Calculated properties

Ba2SrAu6 [P-31m, #162], neutral O at an interstitial site, cell size N_atoms = 27 by r²SCAN+D4 (remark: doubtful: the average over energy may be far from the value at the Fermi level itself, and can even change the other way) → density of states within about 0.4 eV of the Fermi level 0.257 states/eV per atom
Ti3MoSi4 [Cmc2_1, #36], (110) surface plane, thickness t = 11.7 Å by DFT (r2SCAN) → density of states within about 0.2 eV of the Fermi level 0.625 states/eV per atom
ordered Ga1.5Al1.5N2P [P3m1, #156], neutral N vacancy (site 3 of 4), cell size N_atoms = 36 by DFT (r2SCAN) → mean outward shift of the defect site's first shell of neighbours -0.065 Å, largest shift of a host atom 0.132 Å
Cd6ZnS4Se3 [R3m, #160], P substitutional on S (site 3 of 4), 1 out of 12 by hybrid DFT (HSE06) → computed widest gap near the Fermi level 1.476 eV, computed gap between filled and empty levels 0.000 eV
Mg3Pt7 [C2/m, #12], (100) surface plane, thickness t = 20.8 Å by hybrid DFT (HSE06) → work function 4.15 eV
Ti2Pt9In [P4/mmm, #123], neutral Pt vacancy (site 4 of 4), 24-atom cell, chemical potentials of the pure elements by DFT (r2SCAN) → formation energy 1.49 eV
NbW3Mo2 [P4/mmm], neutral W vacancy (next to 4 Mo and 4 W), 24-atom cell by DFT (PBEsol) → density of states within about 0.4 eV of the Fermi level 0.659 states/eV per atom
CaSc2Zn9 [C2/m, #12] by HISS → density of states within about 0.4 eV of the Fermi level 0.365 states/eV per atom
Cu3Sn [P6_3/mmc, #194], Au substitutional on Sn, 1 out of 6 by DFT (PBEsol) (remark: doubtful) → substitution energy 0.01 eV
ordered BiSbS1.5Te1.5 [P2/m, #10] by r²SCAN+D4 (remark: doubtful: the gap is so narrow that the bands may be inverted) → mean electron effective mass 0.15 m_e
Co4Ni3 [P63/m] by SOGGA → density of states within about 0.4 eV of the Fermi level 1.067 states/eV per atom, spin polarisation near the Fermi level -66.04 %, largest spin moment on one atom 1.668 μB
La4MnOS6 [P63mc], neutral S vacancy (5-fold site), 24-atom cell by hybrid DFT (HSE06) (remark: not the ground state; doubtful) → computed widest gap near the Fermi level 1.684 eV
SnGe4Si9 [R3m, #160], neutral Ge vacancy (next to 1 Ge and 3 Si), cell size N_atoms = 42 by DFT (r2SCAN) → density of states within about 0.4 eV of the Fermi level 0.141 states/eV per atom
YbAuIn2 [Cmcm, #63], (001) surface plane, thickness t = 15.0 Å by DFT (PBEsol) → surface energy 1.07 J/m2
Sr2CdTeO6 [C2/m, #12], neutral O vacancy (3-fold site), cell size N_atoms = 30 by r²SCAN+rVV10 → computed widest gap near the Fermi level 1.714 eV, computed gap between filled and empty levels 1.714 eV; vs expt.: undoped Sr2CdTeO6 (P21/c): band gap 3.8 eV (powder, diffuse reflectance)
Fe3Pt4Ni2 [C2/m], (100) surface, 15.7 Å film by DFT (r2SCAN) → work function 4.51 eV
TiRu4Ge3 [I4/mmm, #139] by DFT (PBEsol) → density of states within about 0.2 eV of the Fermi level 0.138 states/eV per atom, shear modulus (Hill average) 82.71 GPa, Young's modulus (Hill average) 222.8 GPa, elastic constant C11 367.1 GPa, elastic constant C12 206.7 GPa, elastic constant C13 153.8 GPa
Hf4ZrCN4 [I4mm, #107], neutral C vacancy, cell size N_atoms = 50 by optPBE-vdW → density of states within about 0.4 eV of the Fermi level 0.289 states/eV per atom
Zr5Co2Ga [I4/mcm], Pb substituting for Ga, 1 in 4 by DFT (r2SCAN) → density of states within about 0.4 eV of the Fermi level 1.032 states/eV per atom
CoAl3 [Cmcm], neutral Co vacancy, 24-atom cell by vdW-DF-cx → density of states within about 0.4 eV of the Fermi level 0.327 states/eV per atom
Al2B3As3Sb2 [C2, #5], Sn substitutional on Al (site 2 of 2), 1 out of 10 by hybrid DFT (HSE06) → substitution energy 2.15 eV
Sr2MgS3 [P-3m1], (10-10) surface, 10.5 Å film by TASK → electron affinity 1.27 eV
Mg2Pb3S3Se2 [R-3m], (11-20) surface, 6.0 Å film by DFT (r2SCAN) → ionization energy 4.67 eV
Zr2Nb2CN [P4mm, #99] by HSE12+SOC → density of states within about 0.4 eV of the Fermi level 0.381 states/eV per atom, shear modulus (Hill average) 102.2 GPa, Young's modulus (Hill average) 262.9 GPa, elastic constant C11 378.9 GPa, elastic constant C12 123.0 GPa, elastic constant C13 130.0 GPa